## ZnMg2Se2Te [I-4m2]
HSEsol results
theoretical E_g (direct): 2.473 eV

## CdSiP2 [I-42d]
r2SCAN0 results
theoretical E_g (direct): 2.798 eV
measured: smallest direct gap 2.65 eV (chalcopyrite, 293 K, thermoreflectance)

## Sc3KCs2Te6 [C2/m]
HSE06 results
theoretical E_g (direct): 2.227 eV

## SrLi4Sb2 [R-3m]
r2SCANh results
theoretical E_g (direct): 2.384 eV

## GaAl2N3 [I4/mmm], at 10 GPa
LDA results
theoretical E_g (direct): 3.720 eV
measured: GaAl2N3 (alloy, P63mc): band gap 4.87 eV (film, optical transmittance and reflectance)

## CdPb4STe4 [R-3m], pressure: 2 GPa
HSE06 results
theoretical E_g (direct): 1.012 eV

## Ca2Y2AgAuTe6 [Amm2], -2% biaxial strain in the (001) plane
r2SCAN results
theoretical E_g (direct): 0.951 eV

## Zn3MgSe3Te [Amm2], +1.5% isotropic strain within the (001) plane
DD-r2SCANH results
theoretical E_g (direct): 2.656 eV

## Al3PSb2 [P3m1], pressure: 1.5 GPa
PBEsol+D3 results
theoretical E_g (direct): 0.315 eV

## Zn2Li2RbCsO4 [C222], -1% [001] uniaxial strain
TASK results
theoretical E_g (direct): 4.235 eV

## SnPbSSe [R3m], pressure: 2 GPa
CAM-B3LYP results
remark: doubtful: the cell's symmetry or starting geometry may have kept it from a lower structure
theoretical E_g (direct): 2.379 eV

## SnO2 [Pbca], +1% isotropic strain within the (001) plane
HSE06 results
theoretical E_g (direct): 2.431 eV
E(ε) − E(0): 0.780 meV/atom
mean in-plane stress σ_∥ (positive = tensile): 0.558 GPa
measured: unstrained SnO2 (P42/mnm): band gap 3.5 eV (approximate)

## Mg2Hg3Zn3Se8 [P3m1], on the lattice of Mg2Hg3Zn3S8
optB88-vdW results
theoretical E_g (direct): 0.150 eV

## monoclinic BiBaO3 [C2/m], +1% isotropic strain within the (001) plane
HSE06 results
theoretical E_g (direct): 1.780 eV

## MgS2 [Pnnm]
SCAN0 results
theoretical E_g (direct): 4.062 eV

## AuRbC2 [P4/mmm]
SCAN results
theoretical E_g (direct): 2.432 eV